DFT results

[HSE06, as a correction to r²SCAN] Li6Nb2O7 in P-1, No. 2, (001) facet: E_vac − E_C (HSE06) = 0.85 eV, ionisation energy (IE) of the most stable crystal face calculated with HSE06 = 2.17 eV
[HSE06, as a correction to r²SCAN] Ca4Ta2O9 in P-3c1, (0001) surface: E_vac − E_C (HSE06) = -1.72 eV, ionisation energy (IE) of the most stable crystal face calculated with HSE06 = 4.59 eV
[HSE06, as a correction to r²SCAN] La3VO6 in Cmc21, No. 36, (110) facet (remark: about 0.8 eV more on a face of like energy): E_vac − E_C (HSE06) = 0.51 eV, HSE06 ionization potential = 3.10 eV
[HSE06, as a correction to r²SCAN] Cu2O in Pn-3m, (111) surface: E_vac − E_C (HSE06) = 3.59 eV, ionisation energy (IE) of the most stable crystal face calculated with HSE06 = 5.55 eV; vs observed: ionisation energy 5.54 eV (cuprite, simple cubic, (111) face, 300 K, photoemission with 6 eV laser light); Cu2O (cuprite, Pn-3m): electron affinity 3.1 eV (300 K, approximate)
[HSE06, as a correction to r²SCAN+U] NiAsO3 in P1, No. 1, (2-12) facet (remark: from the mean of two faces 1.0 eV apart): E_vac − E_C (HSE06) = 3.39 eV, HSE06 ionization potential = 7.56 eV
[HSE06, as a correction to r²SCAN] ordered Ga0.5Al0.5N in P3m1, No. 156, (10-10) facet: E_vac − E_C (HSE06) = 2.26 eV, ionisation energy (IE) of the most stable crystal face calculated with HSE06 = 6.50 eV
[HSE06, as a correction to r²SCAN] α-Gd2Mo3O12, (11-1) facet (remark: about 0.7 eV less on a face of like energy): E_vac − E_C (HSE06) = 4.87 eV, HSE06 ionization potential = 9.56 eV
[HSE06, as a correction to r²SCAN] α-SrTa2O6, (201) facet: E_vac − E_C (HSE06) = 2.38 eV, HSE06 ionization potential = 7.21 eV